Al$_5$Ga$_2$P$_7$ (R3m, #160), substitutional silicon impurity at the phosphorus site (site 5 of 7), on 1 of 21 sublattice sites
functional: LDA
remark: doubtful: it includes the strain energy of another functional's geometry
substitutional energy: 2.64 eV

MnScAsO (P4/nmm, #129), neutral manganese monovacancy, periodic cell with 32 atoms
functional: PBEsol+DMFT
maximum long-time d-shell magnetic moment in the paramagnetic phase: 3.332 μ_B
largest unscreened (instantaneous) d-shell local moment: 3.542 μ_B

Pt6Zn8Al (R-3), (10-11) surface, 11.7 Å film
functional: optPBE-vdW
electron work function: 4.73 eV

WSSe (Pnnm, #58), two-dimensional crystal, layer count 1
functional: mTASK
harmonic mean of the directional hole effective masses: 0.373 m_0

Al$_3$Ag$_5$(11$\bar{2}$0) slab (R3m, #160), 4.4 Å thick film
functional: SevenNet-0 (machine-learned potential)
remark: doubtful: the cells may differ in a second way, such as a distortion that only some of them made, so their differences needn't come from the stated change
surface energy γ: 0.87 J/m2

Mo$_3$Ti$_5$ (Pmm2, #25)
functional: HSE06
calculated E$_g$: 0.00 eV
expt.: Ti0.625Mo0.375 (alloy, bcc, Im-3m): band gap 0 eV (a metal, no gap)

AlInScY (P4mm, #99), neutral scandium monovacancy, supercell size: 32 atoms, reference: pure elements
functional: GGA-PBEsol
formation enthalpy: 1.27 eV

Au$_2$InSb(11$\bar{2}$0) slab (R$\bar{3}$m, #166), 4.2 Å thick film
functional: HSE06
remark: doubtful
N(E) within ~0.2 eV of E$_F$: 0.216 states/eV per atom

Mo$_2$WTaS$_8$ (Pm, #6), neutral tungsten antisite on the molybdenum site (site 2 of 2), periodic cell with 24 atoms
functional: HSE06+D3(BJ)
N(E) within ~0.4 eV of E$_F$: 0.162 states/eV per atom

Al$_7$Ag$_2$CaSr$_2$ (C2/m, #12)
functional: GGA-PBEsol
N(E) within ~0.4 eV of E$_F$: 0.410 states/eV per atom

HgTe (F-43m), Fe substituting for Hg, 1 in 16
functional: LDA
remark: doubtful: it includes the strain energy of another functional's geometry
substitutional energy: 1.45 eV

chalcopyrite CdSiAs$_2$, substitutional manganese impurity at the silicon site, Mn doping level: 10%
functional: HSE06
calculated maximum gap around the Fermi energy: 1.041 eV
calculated energy gap between occupied and unoccupied states: 0.000 eV
total magnetic moment per cell: 3 μ_B
maximum local spin moment: 4.066 μ_B
expt.: undoped CdSiAs2 (chalcopyrite, I-42d): band gap 1.6 eV (298 K)

SrPdIn4 (P21/m), Y substituting for Sr, 1 in 4
functional: r²SCAN
cell length a: 4.546 Å
unit-cell parameter b: 7.520 Å
lattice parameter c: 8.802 Å
avg. dopant–NN distance (17 neighbors): 3.580 Å
ΔV/V (per-atom volumes): -2.048 %

Al$_3$In$_5$As$_6$Sb$_2$ (P1, #1), neutral antimony self-interstitial, supercell size: 32 atoms, reference: pure elements
functional: GGA-PBEsol
remark: doubtful: the cell, or its vacuum, may be too small for this result
formation enthalpy: 3.01 eV

Ir$_3$Ru(10$\bar{1}$0) slab (P6$_3$/mmc, #194), 9.4 Å thick film
functional: HSE06
remark: doubtful: it includes the strain energy of another functional's geometry
surface energy γ: 2.89 J/m2

rock-salt YSe (Fm$\bar{3}$m, #225), neutral yttrium monovacancy, periodic cell with 32 atoms
functional: r²SCAN
avg. 1NN radial relaxation around the defect (+ outward, − inward): -0.034 Å
maximum atomic displacement in the host lattice: 0.034 Å

Be$_2$CaN$_2$ (I4/mcm, #140)
functional: r²SCAN
calculated maximum gap around the Fermi energy: 2.913 eV
calculated energy gap between occupied and unoccupied states: 2.913 eV

Ag$_2$Te$_3$Mo$_3$O$_{16}$ (C2, #5), neutral silver self-interstitial, periodic cell with 24 atoms
functional: HSE06
calculated maximum gap around the Fermi energy: 2.643 eV
calculated energy gap between occupied and unoccupied states: 0.000 eV
expt.: undoped Ag2Te3Mo3O16 (C2): band gap 2.85 eV

GaIrSrO$_6$(11$\bar{2}$0) slab (P312, #149), 10.3 Å thick film
functional: EV93
IP: 5.37 eV

Al$_4$MoNb$_3$ (I4mm, #107)
functional: r²SCAN
D$_{calc}$: 5.980 g/cm³
mean NN distance: 2.743 Å
cell length a: 4.785 Å
lattice parameter c: 11.70 Å
average distance from Mo to its 14 nearest neighbors: 2.973 Å
average distance from Nb to its 14 nearest neighbors: 2.982 Å

Cu$_5$Ni$_2$ (Immm, #71)
functional: MACE-MPA-0 (machine-learned potential)
cell volume per atom: 11.7 Å³ per atom

ordered Hf$_{0.5}$Zr$_{0.5}$B$_2$(11$\bar{2}$0) slab (P6/mmm, #191), 7.9 Å thick film
functional: HSE06
calculated E$_g$: 0.00 eV

Al$_6$IrSi$_2$ (P31m, #157), substitutional ruthenium impurity at the iridium site, on 1 of 6 sublattice sites
functional: r²SCAN
cell length a: 6.662 Å
lattice parameter c: 3.724 Å
avg. dopant–NN distance (9 neighbors): 2.525 Å
ΔV/V (per-atom volumes): -0.311 %

FeMoV$_2$ (Fm$\bar{3}$m, #225)
functional: optB86b-vdW
N(E) within ~0.4 eV of E$_F$: 0.823 states/eV per atom

wurtz-stannite Cu$_2$MgSiS$_4$, substitutional palladium impurity at the silicon site, on 1 of 4 sublattice sites
functional: HSE06
calculated maximum gap around the Fermi energy: 1.831 eV
calculated energy gap between occupied and unoccupied states: 0.643 eV
expt.: undoped Cu2MgSiS4 (Pmn21): band gap 3.2 eV (powder, UV/Vis/NIR diffuse reflectance)

SnNbTa (I4mm, #107), neutral tantalum monovacancy, supercell size: 27 atoms, reference: pure elements
functional: r²SCAN
formation enthalpy: 1.88 eV

AuPd$_2$Ca$_3$(110) slab (P4/mmm, #123), 7.4 Å thick film
functional: HSE12
N(E) within ~0.2 eV of E$_F$: 0.252 states/eV per atom

WTa$_2$N$_3$ (P3, #143), substitutional antimony impurity at the tungsten site, on 1 of 6 sublattice sites
functional: r²SCAN
cell length a: 5.202 Å
lattice parameter c: 2.930 Å
avg. dopant–NN distance (6 neighbors): 2.312 Å
ΔV/V (per-atom volumes): 2.272 %

Au$_3$La$_3$Sb$_4$ (I$\bar{4}$3d, #220), substitutional bismuth impurity at the antimony site, on 1 of 16 sublattice sites
functional: HSE06
calculated maximum gap around the Fermi energy: 0.896 eV
calculated energy gap between occupied and unoccupied states: 0.896 eV
expt.: undoped Au3La3Sb4 (I-43d): band gap 0.15 eV (polycrystal, optical reflectivity)

YO (R-3m), neutral Y vacancy (14-fold site), 28-atom cell, Y-rich
functional: r2SCAN+D3(BJ)-ATM
formation enthalpy: 3.03 eV

VKS$_2$O$_8$ (R$\bar{3}$, #148), neutral oxygen monovacancy (4-fold site), periodic cell with 36 atoms
functional: HSE06
calculated energy gap between occupied and unoccupied states: 3.278 eV
total magnetic moment per cell: 6 μ_B
maximum local spin moment: 1.870 μ_B

UNi2Al3 (Cmmm), Sc substituting for U, 1 in 6
functional: r²SCAN
N(E) within ~0.4 eV of E$_F$: 0.592 states/eV per atom
spin polarization near the Fermi level: 6.98 %
total magnetic moment per cell: 2.326 μ_B
maximum local spin moment: 2.247 μ_B